DFT results

strontium iron oxide (Sr₂FeO₃) (space group Immm)
functional: r2SCAN meta-GGA
maximum local magnetic moment: 3.30 μB
saturation magnetisation μ_0M_s: 0.00 T
lowest energy among non-FM spin configurations, referenced to FM: -120 meV per magnetic atom
expt.: Sr2FeO3 (phase not stated): ordered moment = 3.1 μB (for Fe)

Cs2K7O3I3 (space group P4/mmm)
functional: r2SCAN meta-GGA
net spin moment: 0.00 μ_B/atom

titanium tantalum oxide (TiTaO₄) (space group Cmmm)
functional: r²SCAN+rVV10
lowest principal plasma energy: 2.72 eV
flat-surface solar absorptance: 69 %
−Re(ε)/Im(ε) at a wavelength of 633 nm: 0.00
reflectance R at λ = 633 nm: 13 %

Ba₄BN₃H₂ (space group R3̄m)
functional: r2SCAN meta-GGA
high-frequency dielectric constant ε_∞ (r2SCAN): 4.64

copper molybdenum selenide (Cu₂MoSe₄) (space group I4̄2m)
functional: HSE06 hybrid DFT
computed minimum direct energy gap: 1.78 eV

CaSiP (space group P-6m2)
functional: DFT (PBE)
net spin moment: 0.00 μ_B/atom

gallium sulfide (GaS) (space group C2/m)
functional: r²SCAN+D4
static dielectric constant κ: 9.6
expt.: GaS (P63/mmc): static permittivity = 8.63 (average over crystal directions)

sodium lithium tungsten oxide (NaLi₃WO₅) (space group P2₁)
functional: r2SCAN meta-GGA
heat of formation: -2.29 eV/atom

actinium iron palladium oxide (Ac₂FePdO₆) (space group C2/m)
functional: HSE06 hybrid DFT
computed electronic band gap: 1.18 eV

lithium titanium oxide (Li₂Ti₆O₁₃) (space group C2/m)
functional: G0W0@r²SCAN
computed minimum direct gap minus fundamental gap from G0W0, excluding exciton binding: 0.00 eV

Ac₂GeTe₇ (space group Cmm2)
functional: vdW-DF3-opt2
net spin moment: 0.00 μ_B/atom

zirconium bromide (ZrBr₄) (space group P2/c)
functional: r²SCAN+rVV10
heat of formation: -1.58 eV/atom
expt.: ZrBr4 (Pa-3): formation enthalpy = -760.7 kJ/mol, or -1.577 eV/atom (single crystal, 298.15 K, solution calorimetry)

aluminum protactinium titanium oxide (AlPaTiO₆) (space group P312)
functional: r2SCAN meta-GGA
heat of formation: -3.51 eV/atom

Cu6W5S10I6 (space group P1), gap: HSE06, wavelength: 589, thickness: 500
functional: an independent-particle absorption spectrum (r²SCAN+rVV10, shifted to HSE06's gap)
computed offset of the absorption edge above E_g: 0.90 eV
RI at 589 nm: 3.03
Δn(589 nm): 0.423

LuAlB₂O₆ (space group C2/c)
functional: r2SCAN meta-GGA
heat of formation: -3.12 eV/atom

Hf-Ag compound Hf₂Ag (space group I4/mmm)
functional: r²SCAN with the coupling to phonons
electronic specific heat coefficient γ calculated with r2SCAN: 3.16 mJ/(mol K²)

gallium aluminum nitride (GaAlN₂) (space group Pmm2)
functional: r2SCAN meta-GGA
effective mass of electrons: 0.26 m0

Zr-Ni compound ZrNi₃ (space group P6₃/mmc)
functional: r2SCAN meta-GGA
mass density: 8.66 g/cm^3
E_hull (compound itself excluded from the hull): -31 meV atom⁻¹
crystal binding energy relative to isolated atoms: 5.35 eV/atom
Fermi-level density of states: 0.18 per eV per atom

rubidium indium oxide (RbInO₂) (space group P6₃/mmc), carriers: electrons
functional: a thermal average over PBEsol's bands (fitted to HSE06's)
HSE06 conductivity effective mass of electrons: 0.313 m0

Li-Mg-Pt compound LiMg₃Pt₂ (space group Pn3̄m)
functional: r²SCAN+rVV10
mass density: 6.73 g/cm^3
E_hull (compound itself excluded from the hull): 224 meV atom⁻¹
crystal binding energy relative to isolated atoms: 3.70 eV/atom
Fermi-level density of states: 0.26 per eV per atom

cesium lithium bismuth oxide (Cs₂LiBiO₄) (space group Cmc2₁)
functional: r2SCAN meta-GGA
Raman shift of the most intense peak: 657 cm^-1
scattering efficiency S of the strongest band at Raman shifts above 50 cm⁻¹: 340.9 10⁻⁹ per cm and steradian
total Raman dS/dΩ (non-LO modes with ω > 50 cm⁻¹): 1145.3 10⁻⁹ per cm and steradian
area of the strongest Raman peak normalized to the total area above 50 cm⁻¹ (LO phonons omitted): 30 %
frequency of the highest optical mode at q = 0 neglecting LO–TO splitting: 676 cm^-1

BaZnSbF (space group P4/nmm)
functional: HSE06 hybrid DFT
computed minimum direct energy gap: 0.11 eV

NbTe2 (space group R-3m)
functional: r²SCAN+rVV10, from the optical spectrum
Drude plasma energy ħω_p: 3.33 eV

BaBNF₂ (space group P321)
functional: r2SCAN meta-GGA
computed minimum direct energy gap: 5.11 eV

Li2HgBr2 (space group I4/mmm)
functional: r²SCAN+rVV10
V/N: 23.9 Å^3/atom

Rh3InPbS2 (space group R-3m)
functional: r2SCAN meta-GGA
mass density: 8.97 g/cm^3
E_hull (compound itself excluded from the hull): -9 meV atom⁻¹
crystal binding energy relative to isolated atoms: 4.47 eV/atom
Fermi-level density of states: 0.23 per eV per atom

InWO3 (space group Pm-3m), wavelength: 633, thickness: 200
functional: PBEsol, for the best-conducting or the mean polarisation
remark: above a zero of ε1 at 1.56 eV that is too damped to count
lowest plasmon energy ħω_p (highest-conductivity or averaged polarization): 12.18 eV

Ta-W-Ru compound Ta₂W₅Ru (space group P4/mmm), wavelength: 633, thickness: 10
functional: DFT (PBE)
lowest principal plasma energy: 3.95 eV
reflectance R at λ = 633 nm: 56 %
−Re(ε)/Im(ε) at a wavelength of 633 nm: 0.00
CIE L*: 80
a* (CIE 1976 L*a*b*): 0.00
CIELAB b*: 1

Cu-Ga-Al compound CuGaAl (space group F4̄3m), wavelength: 350, thickness: 10
functional: r2SCAN meta-GGA
lowest principal plasma energy: 8.41 eV
median-to-maximum ratio of the plasma frequencies along the three principal axes: 1
reflectance R at λ = 350 nm: 76 %
−Re(ε)/Im(ε) at a wavelength of 350 nm: 1.48
CIE L*: 72
a* (CIE 1976 L*a*b*): 5

Bi₂InS₄Cl (space group C2/m)
functional: derived from perturbation theory for the dielectric response (r²SCAN)
refractive index for light polarised along the slowest principal axis: 3.15
mean Born effective charge Z* of indium: 4.04 e

potassium iridium cadmium hydride (KIrCdH₆) (space group F4̄3m)
functional: r2SCAN meta-GGA
V/N: 11.7 Å^3/atom

Rb-Au compound Rb₃Au₇ (space group Cmmm), wavelength: 633, thickness: 10
functional: DFT (PBEsol)
polarised reflectance contrast ΔR at 633 nm: 18 points